Compound & Space group & System & Functional & Remark & Highest optical phonon frequency at Γ [cm^-1] & lab value \\
\hline
BST50 & P4/mmm, No. 123 & - & PET-MAD-S 1.6 (machine-learned potential) & without LO-TO splitting & 695 & - \\
cubic perovskite PbSnO3 & Pm-3m & - & PBEsol & without LO-TO splitting & 677 & - \\
AlGaAsSb & R3m, No. 160 & - & PET-OMAD-S (machine-learned potential) & without LO-TO splitting & 350 & - \\
Ge7Si3 & R3m, No. 160 & - & PBEsol & without LO-TO splitting & 466 & - \\
Cd2ZnS3 (cadmium zinc sulfide) & Imm2, No. 44 & at 3 GPa & r2SCAN+D4 & without LO-TO splitting & 340 & - \\
BaSrZr2O6 & Amm2 & - & PBEsol & without LO-TO splitting & 753 & - \\
Ge2ZrTiO6 & P4/mmm, No. 123 & - & LDA & without LO-TO splitting & 842 & - \\
P2MnFeO6 & R3m & - & PET-OMat-S (machine-learned potential) & without LO-TO splitting & 976 & - \\
rocksalt hafnium nitride & - & - & vdW-DF-cx & without LO-TO splitting & 506 & - \\
Sc4Ti3O12 (scandium titanium oxide) & R-3, No. 148 & - & PBE & without LO-TO splitting & 737 & - \\
MnCoAlSi (manganese cobalt aluminum silicide) & F-43m, No. 216 & +1.5% [111] uniaxial strain, lateral dimensions fixed & PBE & without LO-TO splitting & 361 & - \\
Fe2CoNi intermetallic & P4/mmm, No. 123 & - & EAM (force field) & doubtful: it relaxed to a cell whose proportions differ from the given one's by over 8%; without LO-TO splitting & 284 & - \\
ThNi2Si2 (thorium nickel silicide) & I4/mmm, No. 139 & - & r2SCAN & without LO-TO splitting & 354 & - \\
wurtzite gallium phosphide & P6_3mc, No. 186 & ε_biax = +2% in the (0001) plane & PBE & without LO-TO splitting & 348 & unstrained GaP (zinc blende, F-43m): highest zone-centre phonon = 367 cm⁻¹ (Raman spectroscopy) \\
MgZnO2 (magnesium zinc oxide) & R-3m, No. 166 & - & LDA & without LO-TO splitting & 553 & - \\
NiGeAs & F-43m, No. 216 & - & LDA & without LO-TO splitting & 189 & - \\
Al3PAs2 & Cmc2_1, No. 36 & uniaxial [010] strain of +1.5% & PBEsol & without LO-TO splitting & 414 & - \\
rutile-type silica & - & under +3.6% shear between [001] and [100] & PBE & without LO-TO splitting & 907 & unstrained SiO2 (rutile (stishovite), P42/mnm): highest zone-centre phonon = 967 cm⁻¹ (Raman scattering) \\
FeCo2Ni intermetallic & P4mm, No. 99 & - & EAM (force field) & without LO-TO splitting & 312 & - \\
2H-silicon carbide & P6_3mc, No. 186 & - & PBEsol & without LO-TO splitting & 826 & SiC (3-layer polytype, F-43m): highest zone-centre phonon = 795 cm⁻¹ (Raman) \\
NiCuAl2 intermetallic & P4/mmm, No. 123 & ε_biax = -0.5% in the (100) plane & MACE-MPA-0 (machine-learned potential) & without LO-TO splitting & 332 & - \\
zincblende gallium arsenide & - & - & r2SCAN & without LO-TO splitting & 270 & highest zone-centre phonon = 269.1 cm⁻¹ (polycrystal, 295 K, micro-Raman) \\
CdHgS2 & P-4m2 & -2% uniaxial strain along [110] & Stillinger-Weber (force field) & without LO-TO splitting & 371 & - \\
chromium arsenate & I-4, No. 82 & - & CHGNet 0.3.0 (machine-learned potential) & without LO-TO splitting & 782 & - \\